indium phosphide, at 4 GPa
functional: HSE06@PBE
calculated direct band gap: 1.678 eV
expt.: InP (cubic (-43m), F-43m) at ambient pressure: band gap 1.35 eV

trigonal ordered Si<sub>0.5</sub>Ge<sub>0.5</sub> [P3m1]
functional: PBE
calculated direct band gap: 0.931 eV

half-Heusler hafnium nickel tin [F-43m]
functional: HSE06
calculated direct band gap: 1.487 eV

zinc-blende CdTe [F-43m]
functional: PBE
calculated direct band gap: 0.575 eV
expt.: band gap 1.5 eV (bulk)

BaMg2Sb2 [P-3m1], -1.6% biaxial strain in the (0001) plane
functional: PBE+D3
calculated direct band gap: 1.492 eV

ZnTe [F-43m], +2% uniaxial strain along [111]
functional: PBE+D3
calculated direct band gap: 1.128 eV
expt.: unstrained ZnTe (cubic, F-43m): band gap 2.28 eV (300 K, direct)

gamma-lithium metaborate, +1.5% biaxial strain in the (001) plane, other dimensions held
functional: mBJ
calculated direct band gap: 10.33 eV
expt.: unstrained LiBO2 (P21/c): optical gap 7.56 eV (vacuum-UV transmission cutoff)

wurtzite zinc sulfide, at 4 GPa
functional: PBE+rVV10L+U
calculated direct band gap: 3.030 eV
expt.: ZnS (2H, P63mc) at ambient pressure: band gap 3.91 eV (2 K, gap at Gamma)

tetragonal ordered Sc<sub>0.5</sub>In<sub>0.5</sub>N [P4/nmm]
functional: vdW-DF
calculated direct band gap: 0.708 eV

beta-cristobalite silica [I-42d], +2% uniaxial strain along [001], other dimensions held
functional: PBE0@PBE
calculated direct band gap: 8.293 eV
expt.: unstrained SiO2 (P42/mnm): optical gap 8.75 eV (single crystal, 290 K, optical absorption threshold)

magnesium oxide, +1% biaxial strain in the (110) plane
functional: PBE0@PBE
calculated direct band gap: 6.980 eV
expt.: unstrained MgO (Fm-3m): band gap 7.8 eV (direct)

rhombohedral calcium cyanamide [R-3m], +4.5% uniaxial strain along [0001]
functional: HSE06@PBE
calculated direct band gap: 5.384 eV

6H-SiC [P63mc]
functional: PBE0@PBE
calculated direct band gap: 4.796 eV
expt.: SiC (3C, F-43m): smallest direct gap 6.0 eV (298 K)

zinc-blende BP [F-43m], +1.5% biaxial strain in the (110) plane
functional: HSE06@PBE
calculated direct band gap: 3.991 eV
expt.: BP (F-43m): smallest direct gap 4.25 eV (film, photo- and electroreflectance)

rhombohedral zirconium nitride chloride [R-3m], at 6 GPa
functional: PBE+D2
calculated direct band gap: 2.214 eV
expt.: ZrNCl (R-3m) at ambient pressure: smallest direct gap 3.4 eV (at an unstated temperature, by optical absorption)

trigonal GaCaSiH [P3m1], -3% biaxial strain in the (0001) plane
functional: r2SCAN
calculated direct band gap: 1.759 eV

tetragonal yttrium gallium nitride YGaN<sub>2</sub> [P-4m2], -2% biaxial strain in the (001) plane
functional: PBE
calculated direct band gap: 1.726 eV

rock-salt potassium hydride
functional: GW (G0W0@PBE)
calculated direct band gap: 6.111 eV

trigonal ordered In<sub>0.5</sub>Al<sub>0.5</sub>P [P3m1]
functional: GW (G0W0@PBE)
calculated direct band gap: 2.353 eV
expt.: In0.5Al0.5P (alloy, F-43m): smallest direct gap 2.61 eV (film, 6e+17 carriers per cm³, p-type cladding layer in laser structure, photoreflectance)

3R-copper gallium oxide, +2% biaxial strain in the (0001) plane, other dimensions held
functional: HSE06
calculated direct band gap: 3.596 eV
expt.: unstrained CuGaO2 (Pna21): band gap 1.47 eV (powder, diffuse reflectance absorption edge)

trigonal Al<sub>2</sub>GaP<sub>2</sub>As [P3m1], on the lattice of InAl2P2As
functional: HSE06
calculated direct band gap: 2.086 eV

hexagonal potassium zinc arsenide KZnAs [P6<sub>3</sub>/mmc]
functional: SCAN
calculated direct band gap: 0.743 eV

omeiite (OsAs2) [Pnnm]
functional: HSE06
calculated direct band gap: 1.646 eV

fluorite-type barium chloride, at 2 GPa
functional: HSE06
calculated direct band gap: 6.954 eV

aluminum antimonide, +3% uniaxial strain along [110], other dimensions held
functional: PBE
calculated direct band gap: 0.934 eV
expt.: unstrained AlSb (zincblende, F-43m): smallest direct gap 2.32 eV (77 K, optical)

SrMg2As2 [P-3m1], on the lattice of SrCd2As2
functional: HSE06@PBE
calculated direct band gap: 2.222 eV

hexagonal lanthanum oxide [P-3m1], +1.2% biaxial strain in the (0001) plane
functional: HSE06@PBE
calculated direct band gap: 5.813 eV
expt.: La2O3 (C-form, Ia-3): optical gap 5.6 eV (film, onset of strong absorption, UV absorption edge)

w-BN [P63mc]
functional: PBE0
calculated direct band gap: 10.73 eV
expt.: BN (hexagonal (layered), P63/mmc): smallest direct gap 6.42 eV (film, 300 K, photocurrent excitation spectroscopy)

zinc-blende cadmium sulfide [F-43m]
functional: PBE0
calculated direct band gap: 2.832 eV
expt.: band gap 2.4 eV (zincblende, 300 K, direct)

sellaite (magnesium fluoride)
functional: PBEsol
calculated direct band gap: 6.880 eV
expt.: band gap 12.2 eV

cubic diamond (carbon), at 8 GPa
functional: HSE06@PBE
calculated direct band gap: 7.008 eV
expt.: C (diamond, Fd-3m) at ambient pressure: smallest direct gap 7.2 eV (298 K)

GaBP2 [P3m1], +1.2% biaxial strain in the (0001) plane
functional: HSE06@PBE
calculated direct band gap: 1.714 eV